First-principles data

crystal & space group & system & experimental value & functional & remark & result \\
\hline
orthorhombic Cu$_3$SbSe$_4$ & Fmm2 & - & - & PW91 & - & electronic DOS in a window of about ±0.4 eV centered on the Fermi energy 0.374 states/eV per atom \\
HfTiO4 & P-421m & (100) surface, 9.5 Å film & - & GGA-PBE & - & IP 7.5 eV \\
trigonal In$_2$CO & P3m1 & - & - & r²SCAN & - & electronic DOS in a window of about ±0.2 eV centered on the Fermi energy 0.175 states/eV per atom \\
Ga3Al3PSb5 & P3m1 & neutral Ga vacancy (site 2 of 3), 36-atom cell, from the pure elements & - & r²SCAN & doubtful: it includes the strain energy of another functional's geometry & E$_{form}$ 2.3 eV \\
WNbTe4 & No. 187 & neutral native niobium interstitial, 24-atom cell, from the pure elements & - & rev-vdW-DF2 & - & E$_{form}$ 1.2 eV \\
SnGeSi3 & R3m & Sb substituting for Si (site 2 of 6), 1 in 18 & - & rev-vdW-DF2 & doubtful: it includes the strain energy of another functional's geometry & substitutional energy 0.7 eV \\
orthorhombic MgCd$_2$STe$_2$ & Imm2 & biaxial ε$_∥$ = +2% on (100) ≡ {100}_tet & - & r²SCAN & - & calculated max. energy gap near E$_F$ 1.098 eV; calculated energy of the lowest unoccupied state relative to the highest occupied state 1.098 eV \\
monoclinic Mg$_4$ZnO$_5$ & C2/m & (100) face, slab thickness = 8.6 Å & - & GGA-PBEsol & - & IP 4.3 eV \\
rhombohedral Ga$_2$NP & R3m & (11$\bar{2}$0) face, slab thickness = 7.0 Å & - & r²SCAN & - & CBM depth below vacuum 4.2 eV \\
FeB-type YNi & Pnma & (010) surface, 4.1 Å film & - & r²SCAN & doubtful & electronic DOS in a window of about ±0.2 eV centered on the Fermi energy 0.400 states/eV per atom \\
tetragonal Ga$_3$AsSb$_2$ & I$\bar{4}$m2 & neutral Sb antisite on the Ga site (next to 4 Sb), 30-atom simulation cell & - & GGA-PBEsol & - & calculated energy of the lowest unoccupied state relative to the highest occupied state 0.000 eV \\
vacancy-ordered double perovskite Cs$_2$TiCl$_6$ & - & - & formation enthalpy -1797 kJ/mol & PET-MAD-S 1.6 (machine-learned potential) & - & enthalpy of formation -2.2 eV per atom \\
SnSSe & C2/m & sheet, 1 layer & SnSSe (alloy, P-3m1): band gap 1.59 eV (nanostructure, diffuse reflectance) & HSE06@PBE & - & calculated band gap 1.6 eV \\
monoclinic Sn$_3$S$_2$Se$_4$ & Cm & sheet, number of layers: 2 & - & HSE06@PBE & doubtful & IP 6.3 eV \\
tetragonal Sr$_2$TiZrO$_6$ & P4/mcc & - & - & GGA-PBEsol & - & highest zone-center phonon frequency of the computed cell 842.0 1/cm \\
monoclinic In$_5$GaAs$_6$ & Cm & - & - & PET-OMat-S+D3(BJ) (machine-learned potential) & - & K$_0$ 56 GPa \\
monoclinic Ta$_2$Nb$_3$WC$_6$ & C2/m & (100) face, slab thickness = 9.4 Å & - & GGA-PBE & doubtful: it includes the strain energy of another functional's geometry & E$_{surf}$ 3.0 J/m2 \\
hexagonal Be$_2$Cr & P6$_3$/mmc & (10$\bar{1}$0) face, slab thickness = 7.3 Å & - & LDA & doubtful & work function Φ 4.9 eV \\
rhombohedral AgAl & R$\bar{3}$m & neutral interstitial Ag, 32-atom simulation cell & - & r²SCAN+D4 & - & electronic DOS in a window of about ±0.4 eV centered on the Fermi energy 0.297 states/eV per atom \\
rhombohedral WSSe & R3m & sheet, number of layers: 3 & - & r²SCAN & doubtful & IP 5.9 eV \\
B2 NiAl & Pm-3m & (110) surface, 12.1 Å film & - & GGA-PBE & - & E$_{surf}$ 1.7 J/m2 \\
orthorhombic ScHO$_2$ & Cmc2$_1$ & N on the O site (3-fold site), dopant: N, 25% & - & r²SCAN+D3(BJ) & - & lattice constant a 3.321 Å; cell length b 13.50 Å; cell parameter along the c axis 4.030 Å; average distance from the dopant site to its nearest neighbor 1.027 Å; relative variation of the volume per atom 7.777 % \\
tetragonal InZrCN & P4/mmm & (110) face, slab thickness = 9.3 Å & - & LDA & - & work function Φ 3.9 eV \\
stishovite (SiO2) & P42/mnm & - & optical gap 8.75 eV (single crystal, 290 K, optical absorption threshold) & LDA & - & calculated max. energy gap near E$_F$ 5.674 eV; calculated energy of the lowest unoccupied state relative to the highest occupied state 5.674 eV \\